formula, symmetry, case, theory, result, experiment
MgScAlO4, "R3m, no. 160", "(11-20) face, 8.2 Å film", r²SCAN, ionization energy 5.9 eV, -
LiSbS2, "C2/c, no. 15", -, GGA-PBEsol, mean atomic volume 20 Å³ per atom, -
fcc cobalt metal, -, -, revPBE, magnetic moment 1.7 μB/atom, saturation moment per atom = 1.7 μB (close-packed cubic)
ZrSiC2, "P3m1, no. 156", "Si-site Ga (site 1 of 3), 16.7% Ga", GGA-PBE, lattice parameter along the a axis 3.341 Å; unit-cell edge length c 16.99 Å; average bond length at the dopant site (4 nearest neighbors) 2.093 Å; relative variation of the volume per atom 1.935 %, -
Bi2Te3-type diindium tritelluride, "R-3m, no. 166", -, revPBE+D3(BJ), calculated band-gap energy 0.0 eV, "In2Te3 (α, F-43m): band gap = 1.2 eV (0 K)"
W2SeTe3, "P3m1, no. 156", "Te-site Sb (site 3 of 3), 1 in 12", rev-vdW-DF2, lattice parameter along the a axis 3.466 Å; unit-cell edge length c 13.83 Å; average bond length at the dopant site (3 nearest neighbors) 2.780 Å; relative variation of the volume per atom -0.709 %, -
karrooite (magnesium dititanate), "Cmcm, no. 63", -, GGA-PBE, lattice parameter along the a axis 3.755 Å; b 9.814 Å; unit-cell edge length c 10.12 Å, "a = 3.739, b = 9.719, c = 10.016 Å (powder XRD, on the paper's own axes)"
TaCo3, -, "(0001) slab, about 10 Å thick, with Ag for the outermost Co", GGA-PBE, mean density of states in a window of roughly ±0.2 eV centred on EF 0.651 states/eV per atom; electron spin polarization in an energy window around EF -33.01 %; maximum spin magnetic moment on a single atom 0.517 μ_B, -
InAlSbAs, P3m1, "(11-20) surface, 19.7 Å film", PBEsol0, calculated minimum direct band gap 1.532 eV, -
orthorhombic PtSi, Pnma, "neutral Si vacancy, under -2% of biaxial strain in the (001) plane, 32-atom cell", GGA-PBEsol, mean density of states in a window of roughly ±0.4 eV centred on EF 0.228 states/eV per atom, -
NaCl-type tin(II) selenide, -, "(110) face, 14.7 Å film", PET-OMat-S (machine-learned potential), surface energy γ 0.3 J m-2, -
Tl4Se3S, "Fmm2, no. 42", -, r²SCAN, D_calc 7.838 g/cm^3; nearest-neighbor distance averaged over all atoms 2.843 Å; lattice parameter along the a axis 7.038 Å; b 11.41 Å; unit-cell edge length c 11.46 Å; mean bond length at the Se site for 2-fold coordination 2.697 Å, -
InAl2Sb2As, "P3m1, no. 156", "Sb-site S (next to 4 Al), 1 in 8", LDA, calculated electronic gap between occupied and empty levels 0.000 eV, -
AlInGa2As4, Pm, -, GGA-PBEsol, "energy of mixing ΔE_mix (reference states: InGaAs2 and AlGaAs2, both in space group R3m) 3.992 meV/atom", -
hafnium orthosilicate (HfSiO4), "Cmmm, no. 65", "Si-site Ga, 1 in 4", GGA-PBEsol, lattice parameter along the a axis 6.387 Å; b 6.516 Å; unit-cell edge length c 2.999 Å; average bond length at the dopant site (6 nearest neighbors) 2.035 Å; relative variation of the volume per atom 2.981 %, -
defect stannite ZnIn2Se4, I-42m, "(101) surface, 15.3 Å film", PET-MAD-S 1.6+D3(BJ) (machine-learned potential), surface energy γ 0.6 J m-2, -